First-principles data

| Compound | Symmetry | System | Functional | Remark | Largest spin moment on one atom [μB] | measured |
|---|---|---|---|---|---|---|
| Tl2Ag2USe4(010) slab | C2/m, #12 | 4.2 Å thin film | r2SCAN | - | 2.047 | - |
| Cd18SnSe17 | R3m | - | r2SCAN | - | 0.501 | - |
| Ni11LiCs8S16 | Amm2, #38 | - | r2SCAN | - | 0.280 | - |
| NiAgK2Br6(10-10) slab | R-3, #148 | 6.3 Å thin film | r2SCAN | - | 1.648 | - |
| RbNiBr3 | P63/mmc | - | WC | not the ground state | 1.371 | - |
| CaPS3 | - | Se substituting for P in a sheet, 1 in 6 | HLE17 | doubtful: the cell's symmetry or starting geometry may have kept it from a lower structure | 0.197 | - |
| V2SrO5 | P2_1/m, #11 | - | vdW-DF-cx | - | 0.882 | - |
| CrOCl | - | 2D slab | PBEsol | - | 2.832 | - |
| MnBiSe3(010) slab | P2_1/m, #11 | 3.6 Å thin film | r2SCAN | - | 3.774 | - |
| Mo2FeKO8 | P-3m1, #164 | - | r2SCAN | - | 4.076 | - |
| fergusonite NbLaO4 | C2/c, #15 | iridium-for-niobium substitution, substitution level 1/4 | r2SCAN | doubtful: the result may have an error that comes from the set-up or the analysis | 0.925 | - |
| V2MnBr6 | C2/m | - | SOGGA | not the ground state | 4.425 | - |
| Fr2MoOCl5 | I4mm | - | HSEsol | - | 0.478 | - |
| Co2P2O7(110) slab | C2/m, #12 | 5.0 Å thin film | LDA+U | - | 2.622 | - |
| CsRbLi4Sb2 | Pmm2 | neutral Sb vacancy (site 2 of 2), 32-atom cell | HSE06 | - | 0.033 | - |
| Ag3MnS4(100) slab | I-42m, #121 | 5.6 Å thin film | HSE06 | - | 3.095 | - |
| IrLaSbO6(11-20) slab | P312, #149 | 10.6 Å thin film | r2SCAN | - | 0.657 | - |
| V5Ba5O14 | P-3m1, #164 | - | r2SCAN | - | 1.770 | - |
| orthorhombic TaLaO4 | - | palladium-for-tantalum substitution, doped with 25% palladium | PBEsol+SOC | doubtful: the cells may be in different spin or electronic states, so their differences needn't come from the stated change | 0.456 | - |
| VOBr2 | Immm, #71 | 2D slab, 2-layer stack | r2SCAN+D3(BJ) | - | 0.906 | - |
| skippenite (Bi2Se2Te) | R-3m, #166 | rhenium-for-bismuth substitution, substitution level 1/14 | r2SCAN+rVV10 | doubtful | 1.366 | - |
| OsCs2O2F4 | C2/m, #12 | neutral oxygen vacancy defect, supercell size: 36 atoms | r2SCAN | doubtful: differences from other cells or methods may come from unequal k-meshes, smearings or other settings | 0.831 | - |
| Ru2SrNaO6 | Pmc2_1, #26 | neutral strontium vacancy defect, supercell size: 40 atoms | HSE06 | - | 1.624 | - |
| CrLaF6 | Fm-3m, #225 | - | HSE12s | - | 2.609 | - |
| FeNa2Se2 | Ibam, #72 | - | r2SCAN | not the ground state | 3.398 | - |
| Ta2NiO6 | P4_2/mnm, #136 | - | LDA | - | 1.536 | ordered moment 1.93 μB (for Ni, at 2 K, by neutron diffraction, on a powder) |
| CuGd2RbS4 | Cmcm, #63 | - | r2SCAN | - | 6.988 | - |
| VNCl4 | P-1, #2 | oxygen-for-nitrogen substitution, substitution level 1/6 | HSE06+D3(BJ) | doubtful: differences from other cells or methods may come from unequal k-meshes, smearings or other settings | 0.854 | - |
| HfCs2F4Cl2 | C2/m, #12 | neutral chlorine vacancy defect, supercell size: 36 atoms | HSEsol | doubtful: differences from other cells or methods may come from unequal k-meshes, smearings or other settings | 0.129 | - |
| CrAuTe2 | R-3m, #166 | - | HSE06 | - | 3.365 | - |
| ZrCuI6 | C2, #5 | - | r2SCAN+D3(BJ) | - | 0.351 | - |
| Hf2MoO6 | C2/m | - | PBEsol | doubtful: the result may have an error that comes from the set-up or the analysis | 1.199 | - |